Simulation summary

Compound & Symmetry & Case & Method & Remark & Result & lab value \\
\hline
intermetallic CuAl(110) & P4/mmm & thickness t = 10.3 Å & revPBE & doubtful: it includes the strain energy of another functional's geometry & γ$_{surf}$ 1.02 J/m2 & - \\
fluorite-type lanthanum dihydride & - & - & WC & - & mean atomic volume 14.6 Å3/atom & volume = 15.09 Å³/atom (diffraction) \\
Ag$_2$F (disilver fluoride) & P$\bar{3}$m1 & - & PBE+D4 & - & calculated energy band gap 0.00 eV & band gap = 0 eV (hexagonal, a metal, no gap) \\
zirconium tin sulfide ZrSnS$_4$ & P2/m & - & DFT-LDA & doubtful: it includes the strain energy of another functional's geometry & ΔE$_f$ -1.02 eV/atom & - \\
Sn$_3$Ge$_3$C$_2$ & R3m & - & r2SCAN meta-GGA & doubtful: it includes the strain energy of another functional's geometry & alloy formation enthalpy from the P$\bar{4}$3m parent compounds Sn$_3$C$_5$ and Sn$_3$Ge$_5$ 206.3 meV/atom & - \\
low quartz (silicon dioxide) & - & (0001) facet, thickness t = 11.0 Å & SevenNet-0 (machine-learned potential) & - & γ$_{surf}$ 2.20 J/m2 & SiO2 (quartz, P3121): mean surface energy = 0.78 J/m² (powder) \\
InGa2P3 & P3m1 & Zn substituting for Ga (site 1 of 2), 1 in 8 & r2SCAN meta-GGA & - & ΔE$_{sub}$ 0.94 eV & - \\
GeP (germanium phosphide) & C2/m & nanosheet, thickness of 2 layers & HSE06@PBE & - & E$_{vac}$ − E$_{CBM}$ 3.89 eV & - \\
BaZnOS (barium zinc oxysulfide) & Cmcm & (100) facet, thickness t = 5.9 Å & HSEsol & - & ionization potential 5.40 eV & - \\
SnSi$_5$C$_6$(10$\bar{1}$0) & P31m & thickness t = 4.8 Å & SevenNet-l3i5 (machine-learned potential) & - & γ$_{surf}$ 2.44 J/m2 & - \\
Ti3Ta3Al2C4 & P3m1 & V substituting for Ti (site 1 of 3), 11.1% V & DFT-LDA & - & electronic density of states near the Fermi level (within about 0.4 eV) 0.384 states/eV per atom & - \\
intermetallic AgCu$_2$Sn(100) & Pmmn & thickness t = 8.8 Å & DFT (PBEsol) & doubtful & electronic density of states near the Fermi level (within about 0.2 eV) 0.254 states/eV per atom & - \\
α-Zr & P63/mmc & (0001) surface, 15.4 Å film & DFT (PBEsol) & - & average nearest-neighbour interatomic distance 3.070 Å; slab thickness between the outermost nuclei 12.57 Å; minimum interatomic distance 3.027 Å & - \\
Fe2Co & Fmmm & - & DFT (PBEsol) & - & mean atomic volume 11.0 Å3/atom & - \\
intermetallic CsBi$_2$ & Fd$\bar{3}$m & - & DFT (PBEsol) & - & lattice parameter a 9.621 Å & a = 9.746 Å (C15) \\
BN & Fmm2 & sheet, 4 layers & DFT (PBE) & - & calculated energy band gap 3.72 eV & BN (hexagonal, trilayer, P63/mmc): band gap = 6.2 eV (few layers, doped, 3 layers, 4.7 K, scanning tunnelling spectroscopy) \\